compound; symmetry; method; mean atomic volume [Å³ per atom]; lab value
C1 Sc2 Sn1; P63/mmc, #194; r2SCAN+rVV10; 18.1; -
F2 Hg3 S2; I213, #199; r2SCAN+rVV10; 18.9; volume 19.26 Å³/atom (diffraction)
La3MnBi5; P63/mcm; r2SCAN; 30.3; volume 29.46 Å³/atom (193 K, diffraction)
Ni3Sn-type LaAl3; P63/mmc, #194; r2SCAN; 22.4; -
HfOS; P213; r2SCAN; 15.3; -
spinel HgAl2S4; -; r2SCAN; 19.6; HgAl2S4 (I-4): volume 22.07 Å³/atom (diffraction)
tetragonal Ruddlesden-Popper Sr3Hf2O7; -; r2SCAN; 14.7; -
Cr1 Er1 F6; Fm-3m, #225; r2SCAN; 16.5; -
Ir1 Li5 Zn2; Pbam, #55; r2SCAN; 14.5; -
Al3 O6 Y1; C2/c, #15; r2SCAN; 10.7; -
RaMn2Sb2; P-3m1; r2SCAN; 31.6; -
Co1 Ge2 Y1; Cmcm, #63; r2SCAN; 17.5; -